Simulation summary

compound & symmetry & experiment & functional & result \\
\hline
lanthanum yttrium molybdenum oxide LaY$_3$Mo$_4$O$_{14}$ & P-1 & - & HSE06 & theoretical smallest direct band-gap energy E$_g$,dir 1.13 eV \\
Br$_3$Ca$_2$O$_2$ & C2/m & - & HSE06 & theoretical smallest direct band-gap energy E$_g$,dir 3.25 eV \\
RbCmCl$_4$ & P-1 & - & HSE06 & theoretical smallest direct band-gap energy E$_g$,dir 5.97 eV; theoretical band gap in the presence of spin-orbit coupling 5.44 eV \\
CdCr$_2$S$_3$Se & Imm2 & - & HSE06 & theoretical smallest direct band-gap energy E$_g$,dir 1.90 eV \\
C$_{24}$H$_{26}$N$_4$ & P-1 & - & HSE06 & theoretical smallest direct band-gap energy E$_g$,dir 3.46 eV; theoretical band gap in the presence of spin-orbit coupling 3.44 eV \\
H$_2$I$_2$Th & R-3m & - & HSE06 & theoretical smallest direct band-gap energy E$_g$,dir 3.03 eV; theoretical band gap in the presence of spin-orbit coupling 2.59 eV; theoretical minimum direct band gap with spin-orbit coupling 2.59 eV \\
ordered FeAs$_{0.5}$P$_{1.5}$ & Pm & - & GW (G₀W₀@r2SCAN) & theoretical smallest direct band-gap energy E$_g$,dir 0.85 eV; spectral weight of the quasiparticle peak at the VBM 0.66; Z factor at the conduction band edge 0.70; theoretical band gap in the presence of spin-orbit coupling 0.62 eV; theoretical minimum direct band gap with spin-orbit coupling 0.84 eV \\
lithium niobium chloride LiNb$_6$Cl$_{19}$ & Pmma & - & HSE06 & theoretical smallest direct band-gap energy E$_g$,dir 1.68 eV; theoretical band gap in the presence of spin-orbit coupling 1.69 eV \\
lanthanum platinum oxide La$_3$PtO$_7$ & Cmcm & - & HSE06 & theoretical smallest direct band-gap energy E$_g$,dir 0.55 eV \\
copper thiophosphate & I-42m & - & HSE06 & theoretical smallest direct band-gap energy E$_g$,dir 2.27 eV; theoretical band gap in the presence of spin-orbit coupling 2.10 eV \\
BaCa$_2$O$_8$P$_2$ & R-3 & - & HSE06 & theoretical smallest direct band-gap energy E$_g$,dir 7.79 eV; theoretical band gap in the presence of spin-orbit coupling 7.53 eV \\
Ba2Ru3O9(OH) & P212121 & - & r2SCAN & theoretical smallest direct band-gap energy E$_g$,dir 0.62 eV \\
As$_2$PSr & C2/m & - & HSE06 & theoretical smallest direct band-gap energy E$_g$,dir 0.13 eV; theoretical band gap in the presence of spin-orbit coupling 0.13 eV; theoretical minimum direct band gap with spin-orbit coupling 0.13 eV \\
Al2CrS4 & I-4 & - & HSE06 & theoretical smallest direct band-gap energy E$_g$,dir 2.54 eV \\
cesium lanthanum cadmium telluride CsLaCdTe$_3$ & Cmcm & - & HSE06 & theoretical smallest direct band-gap energy E$_g$,dir 2.45 eV; theoretical band gap in the presence of spin-orbit coupling 2.15 eV; theoretical minimum direct band gap with spin-orbit coupling 2.19 eV \\
AgLaO$_8$Se$_2$ & P-1 & - & HSE06 & theoretical smallest direct band-gap energy E$_g$,dir 4.54 eV; theoretical band gap in the presence of spin-orbit coupling 4.20 eV \\
FeOCl-type zirconium nitride bromide & - & - & HSE06 & theoretical smallest direct band-gap energy E$_g$,dir 2.88 eV; theoretical band gap in the presence of spin-orbit coupling 2.88 eV \\
lithium ytterbium arsenide LiYbAs & Pnma & - & HSE06 & theoretical smallest direct band-gap energy E$_g$,dir 1.05 eV; theoretical band gap in the presence of spin-orbit coupling 0.76 eV; theoretical minimum direct band gap with spin-orbit coupling 0.76 eV \\
plutonium(IV) selenite & P2$_1$/c & - & HSE06 & theoretical smallest direct band-gap energy E$_g$,dir 2.79 eV \\
lithium strontium vanadium fluoride LiSrVF$_6$ & P312 & - & HSE06 & theoretical smallest direct band-gap energy E$_g$,dir 3.72 eV \\
bismuth disulfide & C2/m & optical gap = 1.1 eV (at an unstated temperature, by UV-Vis-NIR spectroscopy) & GW (G₀W₀@r2SCAN) & theoretical smallest direct band-gap energy E$_g$,dir 1.96 eV; spectral weight of the quasiparticle peak at the VBM 0.75; Z factor at the conduction band edge 0.79; theoretical band gap in the presence of spin-orbit coupling 1.26 eV; theoretical minimum direct band gap with spin-orbit coupling 1.33 eV \\
O$_5$Sr$_2$Te & Cmcm & - & r2SCAN & theoretical smallest direct band-gap energy E$_g$,dir 2.93 eV; theoretical band gap in the presence of spin-orbit coupling 2.84 eV \\
Bi6Ti3RuO18 & P1 & - & HSE06 & theoretical smallest direct band-gap energy E$_g$,dir 0.81 eV \\
cesium calcium thorium telluride Cs$_2$CaThTe$_4$ & P2/m & - & HSE06 & theoretical smallest direct band-gap energy E$_g$,dir 1.94 eV; theoretical band gap in the presence of spin-orbit coupling 1.69 eV; theoretical minimum direct band gap with spin-orbit coupling 1.69 eV \\
Cs$_2$HgSiTe$_4$ & I-42m & - & HSE06 & theoretical smallest direct band-gap energy E$_g$,dir 1.97 eV; theoretical band gap in the presence of spin-orbit coupling 1.37 eV; theoretical minimum direct band gap with spin-orbit coupling 1.90 eV \\
francium thallium indium chloride Fr$_2$TlInCl$_6$ & Fm-3m & - & HSE06 & theoretical smallest direct band-gap energy E$_g$,dir 4.00 eV; theoretical band gap in the presence of spin-orbit coupling 3.19 eV; theoretical minimum direct band gap with spin-orbit coupling 3.91 eV \\
Cs4MgCl6 & R-3c & - & HSE06 & theoretical smallest direct band-gap energy E$_g$,dir 6.06 eV; theoretical band gap in the presence of spin-orbit coupling 6.02 eV \\
C$_{12}$H$_{16}$N$_2$O$_6$S$_2$ & P2$_1$/c & - & r2SCAN+rVV10 & theoretical smallest direct band-gap energy E$_g$,dir 3.12 eV \\
bismuth cobalt iron oxide Bi$_2$CoFeO$_6$ & P4mm & - & HSE06 & theoretical smallest direct band-gap energy E$_g$,dir 3.12 eV; theoretical band gap in the presence of spin-orbit coupling 2.39 eV \\
AgAsP$_2$Se$_6$ & R-3 & - & r2SCAN+rVV10 & theoretical smallest direct band-gap energy E$_g$,dir 1.53 eV \\
silver tantalum sulfide Ag$_3$TaS$_4$ & P-43m & - & HSE06 & theoretical smallest direct band-gap energy E$_g$,dir 3.30 eV; theoretical band gap in the presence of spin-orbit coupling 2.73 eV; theoretical minimum direct band gap with spin-orbit coupling 3.24 eV \\
sodium yttrium cadmium oxide NaYCd$_2$O$_4$ & I4/mmm & - & HSE06 & theoretical smallest direct band-gap energy E$_g$,dir 2.87 eV; theoretical band gap in the presence of spin-orbit coupling 1.96 eV \\